{"formula": "MnB2", "sg": "P6/mmm", "xc": "DFT-PBEsol", "a-axis length [angstrom]": 2.989, "cell parameter along the c axis [angstrom]": 2.893, "volumetric mass density [g cm⁻³]": 5.678, "mean nearest-neighbour (NN) spacing [angstrom]": 1.901, "smallest first-neighbour distance of manganese [angstrom]": 2.252, "distance from Mn to its farthest first-shell neighbor [angstrom]": 2.252, "experiment": "a = 3.009, c = 3.037 Å (hexagonal), density = 5.3 g/cm³ (hexagonal, 298 K)"}
{"formula": "Ba2Ca3FeAl8", "sg": "R3m", "xc": "DFT-PBE", "a-axis length [angstrom]": 5.760, "cell parameter along the c axis [angstrom]": 35.31}
{"formula": "MoP", "sg": "P-6m2", "case": "+1.2% biaxial strain parallel to (0001)", "xc": "DFT-PBE", "a-axis length [angstrom]": 3.278, "cell parameter along the c axis [angstrom]": 3.170, "volumetric mass density [g cm⁻³]": 7.142, "mean nearest-neighbour (NN) spacing [angstrom]": 2.469, "smallest first-neighbour distance of phosphorus [angstrom]": 2.469, "distance from P to its farthest first-shell neighbor [angstrom]": 2.469, "experiment": "unstrained MoP (P-6m2): density = 7.2 g/cm³ (X-ray); unstrained MoP (hP2, P-6m2): a = 3.23 Å"}
{"formula": "MoVS4", "case": "sheet, +1.6% uniaxial strain in its plane, at right angles to a shortest lattice vector", "xc": "DFT-PBEsol", "a-axis length [angstrom]": 3.125, "unit-cell parameter b [angstrom]": 5.532, "mean nearest-neighbour (NN) spacing [angstrom]": 2.349, "thickness between the outermost atoms [angstrom]": 3.035, "smallest first-neighbour distance of molybdenum [angstrom]": 2.384, "distance from Mo to its farthest first-shell neighbor [angstrom]": 2.391}
{"formula": "lepidocrocite (HFeO2)", "sg": "Cmcm", "case": "at 10 gigapascals", "xc": "DFT (r2SCAN)", "remark": "not the ground state", "a-axis length [angstrom]": 2.983, "cell parameter along the c axis [angstrom]": 3.897, "smallest first-neighbour distance of iron [angstrom]": 1.971, "distance from Fe to its farthest first-shell neighbor [angstrom]": 2.065, "experiment": "HFeO2 (Cmcm): a = 3.06, b = 12.51, c = 3.87 Å (diffraction, on the paper's own axes)"}
{"formula": "Si2Ge", "sg": "P63/mmc", "case": "at 15 gigapascals", "xc": "DFT-PBEsol", "a-axis length [angstrom]": 4.357, "cell parameter along the c axis [angstrom]": 5.088, "volumetric mass density [g cm⁻³]": 5.114, "mean nearest-neighbour (NN) spacing [angstrom]": 2.525, "average distance from the Si site to its first coordination shell [angstrom]": 2.739}
{"formula": "HoMn3Sn2", "sg": "P-62m", "xc": "DFT-PBE", "a-axis length [angstrom]": 9.557, "cell parameter along the c axis [angstrom]": 4.284}
{"formula": "α-LaB3O6", "case": "+2.4% biaxial strain parallel to (001)", "xc": "DFT-PBEsol", "a-axis length [angstrom]": 10.12, "unit-cell parameter b [angstrom]": 8.342, "cell parameter along the c axis [angstrom]": 6.440, "volumetric mass density [g cm⁻³]": 4.160, "mean nearest-neighbour (NN) spacing [angstrom]": 1.487, "smallest first-neighbour distance of oxygen [angstrom]": 1.343, "experiment": "LaB3O6 (C2/c): b = 8.165 Å (single crystal, single-crystal X-ray diffraction, on the paper's own axes); unstrained LaB3O6 (C2/c): density = 4.219 g/cm³ (single crystal, calculated from X-ray cell)"}
{"formula": "Ir2GeSi", "sg": "P21", "case": "+1.5% biaxial strain in the (001) plane", "xc": "DFT-PBE", "a-axis length [angstrom]": 4.918, "unit-cell parameter b [angstrom]": 4.910, "cell parameter along the c axis [angstrom]": 4.773, "volumetric mass density [g cm⁻³]": 13.98, "mean nearest-neighbour (NN) spacing [angstrom]": 2.511, "smallest first-neighbour distance of germanium [angstrom]": 2.498}
{"formula": "Y3AlO6", "sg": "Cm", "case": "-2.4% biaxial strain parallel to (001)", "xc": "DFT-PBEsol", "a-axis length [angstrom]": 12.88, "unit-cell parameter b [angstrom]": 3.374, "cell parameter along the c axis [angstrom]": 6.167, "volumetric mass density [g cm⁻³]": 4.830, "mean nearest-neighbour (NN) spacing [angstrom]": 2.002, "smallest first-neighbour distance of yttrium [angstrom]": 2.117}
{"formula": "GeSi2N4", "sg": "Cc", "case": "-2% biaxial strain parallel to (001)", "xc": "DFT-PBE", "a-axis length [angstrom]": 6.446, "unit-cell parameter b [angstrom]": 9.205, "cell parameter along the c axis [angstrom]": 5.727, "volumetric mass density [g cm⁻³]": 4.362, "mean nearest-neighbour (NN) spacing [angstrom]": 1.747, "smallest first-neighbour distance of germanium [angstrom]": 1.817}
{"formula": "Mo2Fe", "sg": "Fmmm", "case": "+2% uniaxial strain along [001]", "xc": "DFT-PBE", "a-axis length [angstrom]": 3.127, "unit-cell parameter b [angstrom]": 4.256, "cell parameter along the c axis [angstrom]": 13.12, "volumetric mass density [g cm⁻³]": 9.423, "mean nearest-neighbour (NN) spacing [angstrom]": 2.634, "smallest first-neighbour distance of iron [angstrom]": 2.634}